According to r2SCAN+U, Ba15EuNi16O32 (Pm) has a crystal density of 6.08 g/cm^3 and a formation energy with respect to competing phases of 45 meV per atom. At the r2SCAN meta-GGA level, Nb3Co3CuInSn2 (Imm2) shows a magnetic moment per atom of 0.00 μ_B/atom. At the r2SCAN+rVV10 level, a (001) slab of MoZn4In7Sn4Sb15Br (P1) shows a surface energy of 0.63 J/m2. According to r2SCAN meta-GGA, a (21-30) slab of Ta2Co3Ga (P63/mmc) has a surface energy of 2.67 J/m2. According to r2SCAN meta-GGA, Ba7Mg2Au10 (Immm) has a magnetic moment per atom of 0.00 μ_B/atom. At the r2SCAN+U level, Mo3O8 (C2/m) shows a V/N of 15.7 Å^3/atom. At the r2SCAN meta-GGA level, IrPtB2 (Pmma) shows an E_form of -0.09 eV per atom. According to r2SCAN meta-GGA, lithium triniobate (P-421m) has a V/N of 11.5 Å^3/atom. As measured, LiNb3O8 (P21/c) has a volume of 11.39 Å³/atom (diffraction). According to r2SCAN meta-GGA, CsMg(BF4)3 (R-3) has a G-modulus of 6 GPa and an E of 15 GPa. According to r2SCAN+rVV10, YMnZr5Mo11O48 (Cm) has a G-modulus of 18 GPa and an E of 45 GPa. At the r2SCAN meta-GGA level, a (110) slab of TiNiCuSn (F-43m) shows a r2SCAN E_ads(H2, molecular) of -0.40 eV. At the r2SCAN meta-GGA level, a (111) slab of LiNiAl2 (Fm-3m) (no spin) shows a surface energy of 1.40 J/m2. At the r2SCAN meta-GGA level, KNaSbOF5 (P4212) shows an E_form of -2.60 eV per atom. According to r2SCAN meta-GGA, MgZnBe2Se4 (Pmn21) has a magnetic moment per atom of 0.00 μ_B/atom. At the an estimate of Ce³⁺'s light (r2SCAN+U ΔSCF and a learned potential's force constants, scaled to measurement) level, CaLaAlO4 (Pnma) shows a predicted energy of the 5d–4f luminescence of Ce³⁺ of 2.75 eV. At the r2SCAN meta-GGA level, ZnBe4O5 (I-4) shows a compression modulus of 206 GPa. According to r2SCAN+rVV10, CsBO2 (R-3m) has a magnetic moment per atom of 0.00 μ_B/atom. According to r2SCAN+rVV10, the (001) surface of Fr2Sr2Ta3O10 (I4/mmm) has a vacuum work function of 2.24 eV. According to HSE06 hybrid DFT, Rb13Ag2P5 (P63/mmc) has a calculated direct gap Eg^dir of 0.98 eV and a calculated fundamental gap including spin–orbit effects of 0.75 eV. According to r2SCAN+rVV10, a (111) slab of Mg5InAl9Te20 (P1) has a surface energy of 0.55 J/m2. At the r2SCAN meta-GGA level, Ni3Ga2GeSi3 (Pmmn) shows a compression modulus of 149 GPa. According to r2SCAN+rVV10, KBa3Ag4 (Pmm2) has a V/N of 35.0 Å^3/atom. At the r2SCAN meta-GGA level, AgVWO6 (P-1) shows a compression modulus of 79 GPa. According to HSE06 with spin-orbit coupling where it matters, averaged at 300 K, over all directions, wurtzite beryllium selenide has a direction-averaged hole mass from HSE06 of 0.61 m_0. According to r2SCAN meta-GGA, YFe4Pt2 (P42/mnm) has a magnetic moment per atom of 1.74 μ_B/atom. At the r2SCAN+rVV10 level, NaBiTe2 (R-3m) shows an E_form of -0.64 eV per atom. At the r2SCAN meta-GGA level, Ca2Y2Hf4N7 (P3m1) shows a calculated energy gap of 0.00 eV. At the r2SCAN+D4 level, germanium diselenide (P-3m1) shows an E_form of -0.17 eV per atom. Experimentally, GeSe2 (phase not stated) has a formation enthalpy of -93.2 kJ/mol (single crystal, 298.15 K, mean of two discrepant calorimetric methods, uncertainty 12 kJ/mol, fluorine combustion). At the r2SCAN0 level, ThB2O5 (C2/c) shows a calculated direct gap Eg^dir of 8.08 eV, a calculated fundamental gap including spin–orbit effects of 7.89 eV, a crystal density of 5.50 g/cm^3 and a formation energy with respect to competing phases of 14 meV per atom. Measurements on ThB2O5 (monoclinic, C2/m) find a density of 5.53 g/cm³. According to r2SCAN meta-GGA, Nb4MoGe5Sb5 (P4/n) has a magnetic moment per atom of 0.00 μ_B/atom. According to HSE06 hybrid DFT, CsTlTe2 (C2/c) has a calculated energy gap of 1.40 eV. According to r2SCAN+rVV10, YBiS3 (P213) has an E_form of -1.37 eV per atom.